With hybrid DFT (HSE06), we obtain for the (110) surface plane of tetragonal SrRh2SiGe (space group P4/nmm, #129) (d_slab = 8.5 Å) a calculated band-gap energy of 0.00 eV.
With hybrid DFT (HSE06), we obtain for the (110) surface plane of tetragonal Mn5Fe2Ni3 (space group P4/mmm, #123) (d_slab = 4.0 Å) a calculated band-gap energy of 0.00 eV.
Calculations on AuCuSn3 (space group P-1) with hybrid DFT (HSE06) yield a calculated band-gap energy of 0.00 eV.
Calculations on the (100) surface of Zr5FePt2 (space group Pbam) (10.7 Å film) with rMS-RPBEl yield a calculated band-gap energy of 0.00 eV.
With DFT (r2SCAN), we obtain for the (11-20) surface of RbZnP (space group P-6m2) (8.1 Å film) a calculated band-gap energy of 1.63 eV.
With vdW-DF-cx, we obtain for the (110) surface plane of orthorhombic ZnV2O6 (space group Amm2, #38) (d_slab = 5.6 Å) a calculated band-gap energy of 1.93 eV. When bulk ZnV2O6 (C2/m) is measured, the band gap is 2.09 eV (powder, diffuse reflectance).
With HSE06+D3, we obtain for an atomically thin sheet of monoclinic TiSn2S2Se4 (space group C2/m, #12) (1 monolayer) a calculated band-gap energy of 0.73 eV.
With HSEsol, we obtain for the (010) surface of Zr2Ta3Ge4 (space group P21/c) (10.4 Å film) a calculated band-gap energy of 0.00 eV.
With SOGGA, we obtain for the (100) surface plane of tetragonal U2Pd2In (space group P4/mbm, #127) (d_slab = 11.2 Å) a calculated band-gap energy of 0.00 eV. In the lab, bulk U2Pd2In (P4/mbm) shows a band gap of 0 eV (a metal, no gap).
With HISS, we obtain for PdAgSn4 (space group P4/mmm) a calculated band-gap energy of 0.00 eV.
With DFT (r2SCAN), we obtain for the (110) surface plane of Heusler Ni2MnSn (d_slab = 4.2 Å) a calculated band-gap energy of 0.00 eV.
With DFT (r2SCAN), we obtain for monoclinic Co2SnGe (space group P21/c, #14) a calculated band-gap energy of 0.00 eV.
With GAM, we obtain for CdZn3S4 (space group Cm) a calculated band-gap energy of 2.25 eV. Measurements on Cd0.25Zn0.75S (alloy, P63mc) find a band gap of 3.2 eV (film, optical absorption).
With hybrid DFT (HSE06), we obtain for the (101) surface of CaNi4Sn2 (space group I4/mcm) (5.4 Å film) a calculated band-gap energy of 0.00 eV.
With hybrid DFT (HSE06), we obtain for tetragonal Li2InGaS4 (space group I-4, #82) a calculated band-gap energy of 3.73 eV.
With hybrid DFT (HSE06), we obtain for tetragonal BaSrBi (space group P4/nmm, #129) a calculated band-gap energy of 0.00 eV.
With hybrid DFT (HSE06), we obtain for the (111) surface plane of cubic Ir3Rh (space group Pm-3m, #221) (d_slab = 8.8 Å) a calculated band-gap energy of 0.00 eV.
Calculations on a slab cut parallel to the (0001) plane of Au3Sb2 (thickness ≈ 8 Å, Ni substituted for the outermost Au) with HISS yield a calculated band-gap energy of 0.00 eV.
Calculations on the (010) surface plane of monoclinic NaHgSe (space group C2/m, #12) (d_slab = 8.0 Å) with DFT (PBEsol) yield a calculated band-gap energy of 1.59 eV.
Calculations on hexagonal V4Pd3 (space group P6/mmm, #191) with hybrid DFT (HSE06) yield a calculated band-gap energy of 0.00 eV.
Calculations on the (11-20) surface plane of hexagonal CaYRh4Sn2 (space group P-6m2, #187) (d_slab = 4.4 Å) with hybrid DFT (HSE06) yield a calculated band-gap energy of 0.00 eV.
Calculations on a slab cut parallel to the (001) plane of LuVO4 (film thickness ~8 Å, plane indexed on the ordered lattice, Se replacing the outermost O atoms) with HSE12s yield a calculated band-gap energy of 0.00 eV.
Calculations on the (100) surface plane of orthorhombic TiMo6 (space group Fmmm, #69) (d_slab = 4.7 Å) with hybrid DFT (HSE06) yield a calculated band-gap energy of 0.00 eV.
Calculations on hexagonal BaCdOS (space group P63mc, #186) with BLYP yield a calculated band-gap energy of 2.09 eV.